Simulation summary

HSE06 gives Mg3HgS2Se2 in R3m (on the lattice of Cd3HgS2Se2) a calculated minimum direct band gap of 1.921 eV.

HSE06 predicts that Ag₂MgSnS₄ in Ama2 has a calculated minimum direct band gap of 1.453 eV.

HSE06 gives Rb₂GeClBr₅ in I4mm ((001) biaxial strain, ε = +2.4%) a calculated minimum direct band gap of 2.270 eV.

vdW-DF-cx gives MoS₂ in P-6m2 (pressure: 2 GPa) a calculated minimum direct band gap of 1.698 eV.

PBEsol predicts that GaAl₃B₂N₆ in P3m1 (pressure: 5 GPa) has a calculated minimum direct band gap of 3.750 eV.

HSE06 gives KRb₅Ag₂Br₄ in C2/m (-0.75% axial strain in the [100] direction) a calculated minimum direct band gap of 2.299 eV, a strain energy of 0.082 meV/atom and an axial stress under uniaxial loading (tensile positive) of -0.081 GPa.

evGW0@r²SCAN gives CH₄N₂Te in Pnma a calculated minimum direct band gap of 5.125 eV.

rev-vdW-DF2 gives TiPtS4 in P2/m a calculated minimum direct band gap of 0.468 eV.

TM gives C2H9N4O4As in Cc (at 1.5 GPa) a calculated minimum direct band gap of 4.989 eV.

HSE06 predicts that Ga4AlAs2Sb3 in Imm2 (-1% biaxial strain in the (100) plane) has a calculated minimum direct band gap of 0.951 eV, a strain energy of 2.424 meV/atom and a mean in-plane stress (negative in compression) of -1.363 GPa.

DD-RSH-CAM gives GaAl3P2Sb2 in Amm2 (-3% uniaxial strain along [001]) a calculated minimum direct band gap of 1.131 eV.

BEEF-vdW predicts that YTaO4 in Cmc21 has a calculated minimum direct band gap of 3.906 eV. Measurements on YTaO4 (C2/c) find an optical gap of 5.0 eV (single crystal, absorption edge from Tauc plots of polarized transmittance).